{"formula": "Mg-Zr-Al compound MgZr2Al", "sg": "P4/mmm", "xc": "PBEsol", "density of states within about 0.2 eV of the Fermi level [states/eV per atom]": 0.685, "mean Fermi velocity [10⁵ m/s]": 3.506, "shear modulus (Hill average) [GPa]": 43.13, "Young's modulus (Hill average) [GPa]": 110.2, "elastic constant C11 [GPa]": 129.1, "elastic constant C12 [GPa]": 72.88}
{"formula": "titanium vanadium aluminum carbide TiV5Al2C4", "sg": "P3m1", "xc": "r2SCAN", "resistivity at 300 K [μΩ cm]": 24.8}
{"formula": "BeCd4Se2Te3", "sg": "Cm", "xc": "HSE06", "volume [Å³ per atom]": 29.8}
{"formula": "Zr-Ni-Au-Al compound ZrNiAuAl", "sg": "P-3m1", "xc": "HSE06", "density of states within about 0.2 eV of the Fermi level [states/eV per atom]": 0.377, "shear modulus (Hill average) [GPa]": 72.17, "Young's modulus (Hill average) [GPa]": 187.1, "elastic constant C11 [GPa]": 261.8, "elastic constant C12 [GPa]": 108.6, "elastic constant C13 [GPa]": 94.13}
{"formula": "Ti2VC2Si", "sg": "P-6m2", "xc": "r2SCAN", "calculated band gap [eV]": 0.00}
{"formula": "alpha-Ti", "sg": "P63/mmc", "case": "+1.2% biaxial strain in the (10-10) plane", "xc": "PBEsol", "volume [Å³ per atom]": 17.0, "lab value": "unstrained Ti (P63/mmc): volume 17.64 Å³/atom (diffraction)"}
{"formula": "V5Co", "sg": "Cmmm", "xc": "HSE06", "lowest optical phonon at the zone centre (negative if imaginary) [cm⁻¹]": 153.1}
{"formula": "BaPtSO6", "sg": "P312", "xc": "r2SCAN", "density [g/cm³]": 6.291, "mean distance to the nearest neighbour [Å]": 1.826, "lattice constant a [Å]": 4.953, "lattice constant c [Å]": 5.721, "mean distance from the S site to its 6 nearest neighbours [Å]": 1.682}
{"formula": "cobalt nickel boride CoNiB2", "sg": "Amm2", "xc": "LDA", "density of states within about 0.2 eV of the Fermi level [states/eV per atom]": 0.515, "mean Fermi velocity [10⁵ m/s]": 3.277}
{"formula": "potassium rubidium beryllium phosphide K3RbBeP2", "sg": "R3m", "xc": "HSE06", "calculated band gap [eV]": 1.80}
{"formula": "Li-Ba-Ag-Bi compound LiBa2AgBi2", "sg": "P-6m2", "xc": "HSE06", "calculated band gap [eV]": 0.36}
{"formula": "InNiSb", "sg": "F-43m", "xc": "BLYP", "calculated band gap [eV]": 0.00}
{"formula": "Lu-Pd-Ag compound Lu2PdAg", "sg": "P4/mmm", "case": "uniaxial [110] strain of +1%", "xc": "PBEsol", "remark": "doubtful", "density of states within about 0.2 eV of the Fermi level [states/eV per atom]": 0.562, "mean Fermi velocity [10⁵ m/s]": 6.620}
{"formula": "AlBN2", "sg": "P3m1", "xc": "PBEsol", "volume [Å³ per atom]": 8.2}
{"formula": "V-Cu compound VCu", "sg": "Cmmm", "xc": "LDA", "volume [Å³ per atom]": 11.9}
{"formula": "GaAl2As2Bi", "sg": "Cm", "xc": "PBEsol", "shear modulus (Hill average) [GPa]": 32.80, "Young's modulus (Hill average) [GPa]": 82.99, "Poisson's ratio (Hill average)": 0.265, "longitudinal speed of sound in a polycrystal [km/s]": 4.425, "transverse speed of sound in a polycrystal [km/s]": 2.501, "elastic Debye temperature [K]": 281.5}
{"formula": "theta-alumina", "case": "at p = 1.5 GPa", "xc": "r2SCAN", "longest distance from O to its first shell of neighbours [Å]": 1.991, "change in volume [%]": -0.706}
{"formula": "fluorite ceria", "case": "(001) in-plane biaxial strain of +2%, no out-of-plane cell relaxation", "xc": "PET-OMat-S+D3(BJ) (machine-learned potential)", "energy relative to the unstrained cell [meV/atom]": 14.08, "mean in-plane stress, positive in tension [GPa]": 8.101}
{"formula": "potassium nickel chloride K2NiCl4", "sg": "P4/mmm", "xc": "MS-B86bl", "remark": "doubtful", "hole mass (harmonic mean over directions) [m_e]": 6.914}
{"formula": "InGaAlP3", "sg": "Cm", "xc": "GFN1-xTB (tight binding)", "remark": "without LO-TO splitting", "highest zone-center phonon frequency [cm⁻¹]": 395}
{"formula": "lanthanum palladium indium silicide LaPdIn2Si", "sg": "Imm2", "xc": "PBEsol", "formation energy [eV per atom]": -0.58}
{"formula": "In3PSb2", "sg": "P3m1", "xc": "LDA", "elastic constant C33 [GPa]": 97.55, "elastic constant C44 [GPa]": 21.71, "Poisson's ratio (Hill average)": 0.299, "Vickers hardness (empirical estimate) [GPa]": 3.639, "longitudinal speed of sound in a polycrystal [km/s]": 3.881, "transverse speed of sound in a polycrystal [km/s]": 2.078}
{"formula": "Hf3Ru2Cu", "sg": "P4/mmm", "xc": "SevenNet-l3i5 (machine-learned potential)", "remark": "without LO-TO splitting", "highest zone-center phonon frequency [cm⁻¹]": 161}
{"formula": "Se2S", "sg": "C2", "xc": "rVV10", "remark": "doubtful: it relaxed to a cell whose proportions differ from the given one's by over 8%", "formation energy [eV per atom]": -0.02}